Compound & Symmetry & Case & Theory & Remark & Electron affinity [eV] & observed \\
\hline
Ti$_{3}$O$_{5}$ & Cmcm & (001) slab, 5.0 Å film & r2SCAN & - & 3.7 & - \\
GaAs & - & (110) slab, 8.2 Å film & revPBE+D3 & - & 3.6 & electron affinity 4.07 eV (single crystal, (110) face, photoelectric threshold minus gap) \\
SSeTeZn$_3$ (010) surface & Cm & 6.1 Å thin film & LDA & - & 4.0 & - \\
fergusonite YNbO$_{4}$ & C2/c & (010) slab, 16.4 Å film & r2SCAN+D3(BJ)-ATM & - & 3.6 & - \\
HfPtS$_{4}$ & P2/m & ultrathin sheet, 2 layers & HSE06@PBE & doubtful: the cells may differ in a second way, such as a distortion that only some of them made, so their differences needn't come from the stated change & 4.9 & - \\
InGaPAs & R3m & (11-20) surface, 4.1 Å film & SCAN & - & 3.6 & - \\
monoclinic HfO2 & P21/c & (001) surface, 5.3 Å film & PBE & - & 2.8 & HfO2 (phase not stated): electron affinity 2.7 eV \\
antifluorite Mg2Ge & Fm-3m & (111) surface, 18.4 Å film & PW91 & - & 2.9 & - \\
InGaNAs & R3m & (11$\bar{2}$0) slab, 3.6 Å film & LDA & - & 4.1 & - \\
Ge5SiP6 & - & sheet & HSE03 & - & 3.7 & - \\
ordered InSe$_{0.5}$S$_{0.5}$ & Cm & ultrathin sheet, 2 layers & r2SCAN+rVV10 & doubtful & 4.4 & - \\
wurtzite ZnTe & P63mc & (11-20) surface, 4.4 Å film & LDA & - & 3.0 & ZnTe (cubic, F-43m): electron affinity 3.5 eV \\
wurtzite AlAs & P6$_{3}$mc & (10$\bar{1}$0) slab, 13.8 Å film & HSE06 & - & 3.6 & AlAs (zincblende, F-43m): electron affinity 3.5 eV (298 K) \\
diamond cubic Si & Fd-3m & (110) surface, 7.7 Å film, hydrogen-capped & LDA & - & 3.8 & - \\
NaAgCl2 & P4/mmm & (110) surface, 11.0 Å film & r2SCAN & - & 3.2 & - \\
ordered In$_{0.5}$Ga$_{0.5}$Se & - & Pb on the In site (Pb$_\text{In}$) in a sheet, 1 in 9 & HSE06 & doubtful & 4.5 & - \\
ordered Hf$_{0.5}$Ti$_{0.5}$S$_{3}$ & Pm & ultrathin sheet, 1 layer & PBE+D3(BJ) & doubtful & 5.2 & - \\
WS2 & P63/mmc & sheet, 2 layers & PBE+D3(BJ) & - & 3.9 & WS2 (R3m): electron affinity 3.62 eV (film, 1 layer, inverse photoemission with UPS) \\
CuAlTe$_{2}$ & I$\bar{4}$2d & (110) slab, 10.8 Å film & PBE & - & 4.1 & - \\
Sn$_{3}$S$_{2}$Te$_{3}$Se & - & ultrathin sheet & SCAN & doubtful & 5.4 & - \\
quartz (SiO$_{2}$) & P3$_{2}$21 & (0001) slab, 7.3 Å film & r2SCAN & - & 4.4 & SiO2 (amorphous): electron affinity 0.9 eV (298 K) \\
ordered ZrSe$_{1.5}$S$_{1.5}$ & Pm & ultrathin sheet, 1 layer & PBE+D3(BJ) & doubtful & 4.7 & - \\
ZnTiSb$_{2}$ & R3m & ultrathin sheet, 1 layer & PBE+D3(BJ) & doubtful & 4.3 & - \\
ordered Sn$_{0.5}$Si$_{0.5}$O$_{2}$ & Pmn2$_{1}$ & (100) slab, 8.9 Å film & PBEsol+D3(BJ) & - & 5.9 & - \\